Calculated properties

With r²SCAN, we obtain for the (11$\bar{2}$0) surface plane of Si$_{3}$C (R3m, no. 160) (4.9 Å thick) a DOS near E$_{F}$ (about ±0.2 eV) of 0.376 states/eV per atom. With GGA-PBEsol, we obtain for a (001) surface slab of GaN (≈8 Å thick, Ga → Al substitution at the outermost Ga sites) an average nearest-neighbor distance of 2.033 Å, a height difference Δz between the highest and lowest atoms of 6.279 Å and a first-neighbor distance from a substitutional site to the film's host atoms of 1.980 Å. Calculations on a neutral Hf vacancy in HfZrN2 (P-6m2) (36-atom cell) with GGA-PBEsol yield a mean radial shift ⟨Δr⟩ of the defect's first neighbours (negative if inward) of 0.109 Å and a largest host-atom relaxation distance of 0.114 Å. Calculations on the (100) surface plane of ZrTiSi$_{2}$ (Pmn2$_{1}$, no. 31) (5.6 Å thick) with PET-OMat-S (machine-learned potential) yield a surface energy of 1.79 J m⁻². With GGA-PBEsol, we obtain for the (100) surface plane of MgZn$_{2}$SeTe$_{2}$ (Imm2, no. 44) (6.4 Å thick) an average nearest-neighbor distance of 2.530 Å, a separation of the film's two opposite outermost atomic planes of 4.811 Å and a shortest interatomic distance of 2.412 Å. With PBE0, we obtain for the (010) surface plane of AlNbO$_{4}$ (Pbcn, no. 60) (11.3 Å thick) an electron affinity of 3.27 eV. Calculations on the (010) surface plane of ZrTiS$_{4}$ (P2$_{1}$/m, no. 11) (5.5 Å thick) with GGA-PBE yield an ionization potential of 6.12 eV. Calculations on the (010) surface plane of TaNbP$_{2}$ (Imm2, no. 44) (6.7 Å thick) with PET-OMAD-S (machine-learned potential) yield a surface energy of 2.86 J m⁻². With PET-OMAD-S (machine-learned potential), we obtain for Hf$_{4}$NbN$_{5}$ (R$\bar{3}$m, no. 166) an E$_{f}$ of -1.79 eV/atom. Calculations on LiS (P6$_{3}$/mmc, no. 194) with LDA yield an E$_{f}$ of -1.07 eV/atom. Calculations on the point defect O$_{\mathrm{i}}^{0}$ in β-ZrNCl (24-atom simulation cell) with LDA yield a theoretical widest band gap in the vicinity of the Fermi level of 1.758 eV and a theoretical HOMO-LUMO energy gap ΔE$_{HL}$ of 1.758 eV. Experiment gives undoped ZrNCl (R-3m) a band gap of 3.0 eV. With LDA, we obtain for the (001) surface plane of Fe (Fm$\bar{3}$m, no. 225) (8.5 Å thick) (remark: doubtful) a theoretical bandgap energy of 0.00 eV. Experimentally, bulk Fe (Im-3m) has a band gap of 0 eV (a metal, no gap). Calculations on TaMoN2 (P-3m1) with PET-OMAD-S (machine-learned potential) yield a bulk modulus B$_{0}$ of 336 GPa. Calculations on a (110) surface slab of MgTaN$_{2}$ (approximately 9 Å thick, {100} in cubic notation, with cadmium replacing the outermost magnesium) with WC yield an E$_{vac}$ − E$_{F}$ of 2.79 eV. Calculations on the point defect Rh$_{\mathrm{i}}^{0}$ in Al$_{2}$Rh (P4/mmm, no. 123) (24-atom simulation cell) with WC yield a DOS near E$_{F}$ (about ±0.4 eV) of 0.353 states/eV per atom. With r²SCAN, we obtain for WPb$_{2}$ (P6$_{2}$22, no. 180) a DOS near E$_{F}$ (about ±0.2 eV) of 0.602 states/eV per atom.